First-principles data

crystal; symmetry; method; result; expt.
Li3PS4; Cmc21; DFT-HSE06; computed E_g^dir 3.93 eV; -
Cs2PSe5; P-1; r²SCAN+rVV10; "crystallographic density D_x 4.15 g/cc; decomposition energy (negative if stable) 2 meV/atom; energy of cohesion 3.11 eV atom⁻¹"; -
CsMnFeS3; C2221; DFT-r2SCAN; computed VBM–CBM gap 0.7 eV; -
SrGa4; I4/mmm; DFT-PBE; V/N 22 Å³ per atom; volume = 21.19 Å³/atom (diffraction)